First-principles data

| Compound | Symmetry | System | Functional | Remark | Result | experiment |
|---|---|---|---|---|---|---|
| intermetallic MgLi | #221 | constrained to the MgAu lattice | LDA | without LO-TO splitting | highest Γ-point phonon frequency 382 cm^-1 | - |
| Al2PAs | #5 | - | PBE | without LO-TO splitting | highest Γ-point phonon frequency 423 cm^-1 | - |
| HfTi3Ge2Si6 | #3 | - | PBE | - | shortest Si–neighbor distance in the first coordination shell 2.577 Å; d_max from Si to its first coordination shell 3.343 Å | - |
| anatase (TiO2) | - | under 12 GPa | PBEsol | - | lattice parameter a 3.747 Å; c-axis lattice parameter 9.106 Å; theoretical density 4.150 g/cm³; ⟨d_NN⟩ 1.902 Å; shortest O–neighbor distance in the first coordination shell 1.902 Å; d_max from O to its first coordination shell 1.950 Å | TiO2 (anatase, I41/amd) at ambient pressure: a = 3.782, c = 9.502 Å (single crystal, diffraction), density 3.9 g/cm³ |
| Ga7P2As5 | #160 | - | PET-OMat-S (machine-learned potential) | - | Voigt–Reuss–Hill shear modulus 40.44 GPa; aggregate Young's modulus Y (VRH) 100.1 GPa; C11 124.3 GPa; C12 36.56 GPa; C13 29.03 GPa; C33 133.6 GPa | - |
| PdNi3Ge2Si2 | #6 | -0.75% equibiaxial strain in (010) | MACE-MPA-0 (machine-learned potential) | - | strain-induced change in total energy 0.545 meV/atom; average in-plane stress (σ_xx + σ_yy)/2 (tensile > 0) -0.857 GPa | - |
| Ge3Si3N8 | #6 | - | PBE+D3 | - | electron effective mass m* 0.36 m0 | - |
| niobium rhenium boride NbReB | #69 | uniaxially strained by +3% along [001], zero transverse strain | SevenNet-l3i5 (machine-learned potential) | - | strain-induced change in total energy 15.61 meV/atom; uniaxial stress (tension positive) 12.57 GPa | - |